Formula, Symmetry, System, Functional, Result, experimental value
rutile SnO2, P42/mnm, -2% biaxial strain in the (001) plane, DFT (PBEsol), "elastic stiffness coefficient c33 409.0 GPa; elastic stiffness coefficient c44 97.81 GPa; elastic strain energy 9.581 meV per atom; average in-plane normal stress (+ tensile, − compressive) -6.111 GPa; ν_H 0.321", "unstrained SnO2 (P42/mnm): C44 103.7 GPa (single crystal), Poisson's ratio 0.29 (298 K); unstrained SnO2 (cassiterite (rutile structure), P42/mnm): C33 449.6 GPa (298 K)"
rutile-type osmium dioxide, -, -, DFT (PBEsol), elastic stiffness coefficient c33 690.4 GPa; elastic stiffness coefficient c44 103.0 GPa; ν_H 0.364, -
Nb3CN, R3m, -, DFT (PBEsol), elastic stiffness coefficient c33 406.0 GPa; elastic stiffness coefficient c44 102.8 GPa; unscreened plasma energy averaged over polarisation directions 5.233 eV; ω_p (basal plane) 5.211 eV; c-axis Drude plasma frequency 5.277 eV; mean ρ_0 × λ over crystal directions 8.819 10⁻¹⁶ Ω m², -
trigonal CaAlSiH, P3m1, biaxially strained by -2% in the (0001) plane, DFT (PBEsol), "elastic stiffness coefficient c33 63.64 GPa; elastic stiffness coefficient c44 43.32 GPa; elastic strain energy 7.948 meV per atom; average in-plane normal stress (+ tensile, − compressive) -3.885 GPa; ν_H 0.225; speed of sound (longitudinal, polycrystalline) 7.072 km s⁻¹", -
wurtzite zinc oxide, -, biaxially strained by -0.5% in the (0001) plane, DFT (PBEsol), "elastic stiffness coefficient c33 225.8 GPa; elastic stiffness coefficient c44 34.31 GPa; elastic strain energy 0.619 meV per atom; average in-plane normal stress (+ tensile, − compressive) -1.024 GPa; ν_H 0.380; speed of sound (longitudinal, polycrystalline) 5.925 km s⁻¹", "unstrained ZnO (P63mc): C33 210.9 GPa (single crystal, 300 K), Poisson's ratio 0.34, longitudinal speed of sound 6.37 km/s (303 K); unstrained ZnO (hexagonal, P63mc): C44 42.5 GPa (single crystal, 293 K)"
HfMoTi2N4, P4mm, -, DFT (PBEsol), "elastic stiffness coefficient c33 627.2 GPa; elastic stiffness coefficient c44 86.06 GPa; ν_H 0.294; speed of sound (longitudinal, polycrystalline) 7.453 km s⁻¹; polycrystalline transverse sound velocity 4.024 km s⁻¹; Debye temperature from elastic constants 620.0 K", -
trigonal NiCuAl3, P3m1, -, r2SCAN meta-GGA, elastic stiffness coefficient c33 303.4 GPa; elastic stiffness coefficient c44 92.17 GPa; unscreened plasma energy averaged over polarisation directions 5.647 eV; ω_p (basal plane) 5.939 eV; c-axis Drude plasma frequency 5.014 eV; mean ρ_0 × λ over crystal directions 14.84 10⁻¹⁶ Ω m², -
Ta2Mo2CN, I-4m2, -, DFT (PBEsol), elastic stiffness coefficient c33 430.7 GPa; elastic stiffness coefficient c44 137.0 GPa; unscreened plasma energy averaged over polarisation directions 4.303 eV; ω_p (basal plane) 4.262 eV; c-axis Drude plasma frequency 4.385 eV; mean ρ_0 × λ over crystal directions 12.25 10⁻¹⁶ Ω m², -
tetragonal magnesium acetylide, I4/mmm, -, DFT (PBEsol), elastic stiffness coefficient c33 371.2 GPa; elastic stiffness coefficient c44 14.12 GPa; ν_H 0.294, -
rhombohedral NaSbTe2, R-3m, -, DFT (PBEsol), "elastic stiffness coefficient c33 40.75 GPa; elastic stiffness coefficient c44 18.42 GPa; ν_H 0.263; speed of sound (longitudinal, polycrystalline) 3.180 km s⁻¹; polycrystalline transverse sound velocity 1.802 km s⁻¹; Debye temperature from elastic constants 190.1 K", -
IrO2, P42/mnm, -, DFT (PBEsol), elastic stiffness coefficient c33 666.9 GPa; elastic stiffness coefficient c44 110.5 GPa; ν_H 0.347, -
rhombohedral aluminum carbide, R-3m, biaxially strained by -0.5% in the (0001) plane, DFT (PBEsol), "elastic stiffness coefficient c33 373.8 GPa; elastic stiffness coefficient c44 105.1 GPa; elastic strain energy 0.861 meV per atom; average in-plane normal stress (+ tensile, − compressive) -2.221 GPa; ν_H 0.224; speed of sound (longitudinal, polycrystalline) 10.41 km s⁻¹", -